DFT results

orthorhombic Al3Ag (Cmcm, #63) was studied in r2SCAN, where its cell volume per atom equals 16.3 Å3/atom.
orthorhombic Cu2MgSiS4 (Pmn2_1, #31) (-3.6% biaxial strain in the (010) plane, other dimensions held) was studied in SCAN+rVV10, where its strain-induced change in total energy equals 34.26 meV per atom and its mean in-plane stress (negative in compression) equals -8.134 GPa.
Within PBEsol, rhombohedral SnCu2Sb (R-3m, #166) (on the lattice of Au2SnSb) is found to have a density of states N(E) averaged over approximately EF ± 0.2 eV of 0.496 states/eV per atom, an average band velocity magnitude at EF of 8.387 10⁵ m/s, a direction-averaged Drude plasma frequency of 7.150 eV, a Drude plasma frequency for light polarized in the basal plane of 7.696 eV, an intraband plasma frequency ωp (E ∥ c) of 5.909 eV and a (ρλ)_avg over directions of 9.442 10⁻¹⁶ Ω m².
beta-Lu2Si2O7 was studied in HSE06, where its calculated band-gap energy equals 6.52 eV. Experiment gives it an optical gap of 7.15 eV (10 K, exciton peak in synchrotron VUV luminescence excitation).
rhombohedral Be3Cd2STe4 (R3m, #160) was studied in r2SCAN, where its lowest optical phonon frequency at Γ (imaginary shown as negative) equals 29.89 cm^-1.
tetragonal Ca5Se4Te (I4/m, #87) (-3% biaxial strain in the (001) plane) was studied in M06, where its calculated band-gap energy equals 3.58 eV.
monoclinic PdGeS4 (P2/m, #10) was studied in optPBE-vdW, where its formation energy equals -0.35 eV atom⁻¹.
Within r2SCAN+D4, tetragonal Cs2SeI4 (I4/mmm, #139) (remark: without LO-TO splitting) is found to have an ω_max(Γ) of 138 cm^-1.
monoclinic Tl2NaKO2 (Cm, #8) was studied in r2SCAN+D3(BJ)-ATM, where its cell volume per atom equals 21.4 Å3/atom.
Within AM05, cubic AlSr2AsO6 (Fm-3m, #225) (+2% uniaxial strain along [111], other dimensions held) is found to have a calculated band-gap energy of 1.23 eV.
monoclinic Cu2Y2Sn2As3P (Cm, #8) was studied in r2SCAN (remark: without LO-TO splitting), where its ω_max(Γ) equals 247 cm^-1.
orthorhombic NiCoScHf (Amm2, #38) was studied in PBEsol, where its formation energy equals -0.40 eV atom⁻¹.
Within B1WC, monoclinic TiHfZnMgN4 (P2/m, #10) is found to have a calculated band-gap energy of 1.83 eV.
Within PBEsol, orthorhombic SnAg3 is found to have a cell volume per atom of 18.2 Å3/atom. In the lab, it shows a volume of 18.49 Å³/atom (diffraction).
Within PBEsol, tetragonal ZnCaSi2N4 (I-4, #82) (remark: doubtful) is found to have a harmonic mean of the directional hole effective masses of 3.142 m0.
trigonal Ti2Hf2O (P-3m1, #164) was studied in PBEsol+DMFT, where its calculated band-gap energy equals 0.00 eV.
rhombohedral PbRu2Cr (R-3m, #166) was studied in HSE06, where its cell volume per atom equals 15.4 Å3/atom.
trigonal Zn2Au2YMg (P-3m1, #164) was studied in vdW-DF-C09, where its cell volume per atom equals 18.2 Å3/atom.
Within HSE06+D3(BJ), monoclinic CuF3 (C2/m, #12) (-0.8% biaxial strain in the (001) plane) is found to have a maximum local spin moment of 1.286 Bohr magnetons, a strain-induced change in total energy of 0.815 meV per atom and a mean in-plane stress (negative in compression) of -1.342 GPa.
Within HSE06+D3(BJ), orthorhombic VNO2F6 (Cmmm, #65) (at 3 GPa) is found to have a calculated minimum direct energy gap of 5.180 eV.
FePt2Hg (P4/mmm) was studied in optB88-vdW, where its density of states N(E) averaged over approximately EF ± 0.2 eV equals 0.651 states/eV per atom, its average band velocity magnitude at EF equals 4.629 10⁵ m/s, its spin polarization near the Fermi level equals -52.30 % and its maximum local spin moment equals 3.011 Bohr magnetons.
Within PBEsol, orthorhombic ZrY2P3 (Fmmm, #69) (remark: doubtful: it relaxed to a cell whose proportions differ from the given one's by over 8%) is found to have a calculated band-gap energy of 0.00 eV.
rhombohedral TiBi2PbO6 (R3, #146) was studied in r2SCAN, where its formation energy equals -1.81 eV atom⁻¹.
Within PET-MAD-S 1.6 (machine-learned potential), Zn2SnTe4 (P-42m) is found to have an elastic stiffness constant C44 of 28.82 GPa, a highest zone-center phonon frequency of the computed cell of 195.2 cm^-1, a Poisson's ratio (Hill) of 0.245, a longitudinal wave velocity of the polycrystalline aggregate of 3.277 km/s, a shear sound speed (polycrystalline) of 1.905 km/s and an elastic-constant Debye temperature TD of 197.8 K.